Simulation summary

According to DFT (PBE), BaCaZr2O6 in #65 has a CBM effective mass of 0.54 m_e.

At the Stillinger-Weber (force field) level, Cd6S3Se2Te in #157 (+3% uniaxial deformation along [1-100]) shows a cell volume per atom of 27.6 Å³/atom.

According to DFT (PBEsol), InGa4YN6 in #156 (-1.5% biaxial strain in (0001), no Poisson relaxation) has a hole effective mass mh* harmonically averaged over directions of 0.620 m_e, a strain energy per atom of 6.879 meV per atom and a half-trace of the in-plane stress tensor (compression negative) of -5.674 GPa.

At the DFT (PBEsol) level, PbZrO2Se in P4/mmm (at 5 GPa) shows a dilatation ΔV/V of -4.283 %.

At the LAK level, CaZn3O4 in #6 (remark: doubtful: it includes the strain energy of another functional's geometry) shows an enthalpy of formation of -2.08 eV atom⁻¹.

In the lab, unstrained La3NbO7 (Cmcm) shows a volume of 15.01 Å³/atom (diffraction). At the r2SCAN meta-GGA level, La3NbO7 in Cmcm (+1.2% uniaxial strain along [100]) shows a cell volume per atom of 15.0 Å³/atom.

At the HSE06@PBE level, a sheet of Bi3SbS3Te3 shows a calculated smallest valence-to-conduction band gap at the same k-point of 1.573 eV.

At the DFT (PBEsol) level, BaPbZr2O6 in #25 (-0.8% uniaxial deformation along [001]) shows a strain energy per atom of 0.585 meV per atom and a uniaxial stress σ (positive in tension) of -1.591 GPa.

At the revPBE level, BaCuSnSe4 in #107 shows a near-Fermi-level density of states (DOS, window half-width ≈ 0.2 eV) of 0.728 states/eV per atom.

When WMoS2Se2 (alloy, P63/mmc) is measured, the optical gap is 1.74 eV (nanostructure, UV-Vis absorbance). According to HSE06@PBE, WMoS2Se2 in P-6m2 (-4.5% biaxial strain in the (0001) plane) has a calculated smallest valence-to-conduction band gap at the same k-point of 1.794 eV.

According to DFT (PBE), LuCu6Al6 in #71 ((001) plane strained biaxially by +1.6%) has a lattice parameter a of 5.158 Å, a b-axis length of 8.712 Å, a lattice constant c of 8.636 Å, a crystallographic density Dx of 6.146 g/cc, a mean nearest-neighbor separation of 2.604 Å and a shortest center-to-vertex distance in the Cu coordination polyhedron of 2.520 Å.

According to DFT (PBE), Na2TaNbO6 in #146 has a crystallographic density Dx of 5.629 g/cc, a mean nearest-neighbor separation of 2.026 Å, a lattice parameter a of 5.544 Å, a lattice constant c of 13.82 Å and an average distance from the Na site to its 6 nearest neighbors of 2.522 Å.

At the DFT (PBEsol) level, PbCdSSe in #156 shows a cell volume per atom of 24.5 Å³/atom.

At the DFT (PBEsol) level, HfSiO4 in #216 (1.5 GPa) (remark: doubtful) shows a frequency of the lowest Γ-point optical mode (negative values denote imaginary frequencies) of -41.69 cm⁻¹.

When unstrained Mo6SnS8 (R-3) is measured, the volume is 18.43 Å³/atom (diffraction). According to DFT (PBEsol), Mo6SnS8 Chevrel phase (-0.8% uniaxial deformation along [0001]) has a cell volume per atom of 17.9 Å³/atom.

Experimentally, ScN (Fm-3m) has a Debye temperature of 721 K. According to DFT-LDA, B1 ScN has a VRH Poisson's ratio of 0.190, a longitudinal acoustic velocity (polycrystalline average) of 10.00 km/s, a polycrystalline transverse sound velocity of 6.185 km/s and a Debye temperature from elastic constants of 916.6 K.

At the GLLB-SC level, emplectite CuBiS2 (+3% uniaxial deformation along [100]) (remark: doubtful: the k-points may have missed a band edge, or a crossing of bands) shows a CBM effective mass of 0.45 m_e.

At the PET-OMat-S (machine-learned potential) level, Au2Cu2In in #156 shows a cell volume per atom of 16.9 Å³/atom.

According to vdW-DF-cx, WCo2Si in Fm-3m has a near-Fermi-level density of states (DOS, window half-width ≈ 0.2 eV) of 1.400 states/eV per atom, an average Fermi velocity of 2.031 10⁵ m/s, an electron spin polarization in an energy window around EF of -42.32 % and a largest on-site spin moment of 0.340 μB.

At the mBJ level, ordered InSb0.75As0.25 in #215 shows a calculated smallest valence-to-conduction band gap at the same k-point of 0.295 eV.

At the DFT (PBEsol) level, Ca3La3Sn2 in #47 ((001) plane strained biaxially by -4.5%) shows a cell volume per atom of 28.9 Å³/atom.

At the r2SCAN meta-GGA level, ordered Sc0.75In0.25N in #221 shows a bulk modulus of 206 GPa.

At the DFT (PBE) level, half-Heusler HfNiSn in #216 (remark: without LO-TO splitting) shows a highest Γ-point phonon frequency of 220 cm⁻¹.

At the PBE+D3 level, K6CTe in #187 (remark: doubtful) shows a near-Fermi-level density of states (DOS, window half-width ≈ 0.2 eV) of 0.423 states/eV per atom.

According to DFT (PBEsol), Mg2CdZn3Se6 in P3m1 (+0.5% biaxial strain in the (11-20) plane) has a hole effective mass mh* harmonically averaged over directions of 0.377 m_e, a strain energy per atom of 0.277 meV per atom and a half-trace of the in-plane stress tensor (compression negative) of 0.444 GPa.

According to DFT (PBEsol), vacancy-ordered double perovskite Cs2SnCl6 has a G_VRH of 6.15 GPa, a Young's modulus E in the Hill approximation of 15.57 GPa, an elastic modulus C11 of 17.31 GPa, an elastic modulus C12 of 7.98 GPa and an elastic modulus C44 of 7.40 GPa.

At the DFT (PBEsol) level, CsRbPtCl6 in #216 (2 GPa) shows a lattice parameter a of 9.688 Å, a crystallographic density Dx of 4.574 g/cc, a mean nearest-neighbor separation of 2.562 Å, a shortest center-to-vertex distance in the Cs coordination polyhedron of 3.427 Å, a distance from cesium to the furthest atom in its first coordination sphere of 3.427 Å and a dilatation ΔV/V of -10.41 %.

According to r²SCAN+D3(BJ), AlB3N3Sb in #25 (remark: doubtful) has a near-Fermi-level density of states (DOS, window half-width ≈ 0.2 eV) of 0.097 states/eV per atom.

According to DFT (PBE), Pd2GeSi in P21/m (+2.25% uniaxial strain along [010]) has a cell volume per atom of 15.9 Å³/atom.

According to rev-vdW-DF2, SnVMoSe6 in #156 has an enthalpy of formation of -0.41 eV atom⁻¹.

At the WC level, Cd2HgSe3 in #44 (remark: doubtful: the gap is so narrow that the bands may be crossed or inverted) shows a calculated smallest valence-to-conduction band gap at the same k-point of 0.112 eV.

At the r2SCAN meta-GGA level, Sn2ScTaO6 in #225 (20 GPa) shows a hole effective mass mh* harmonically averaged over directions of 0.364 m_e.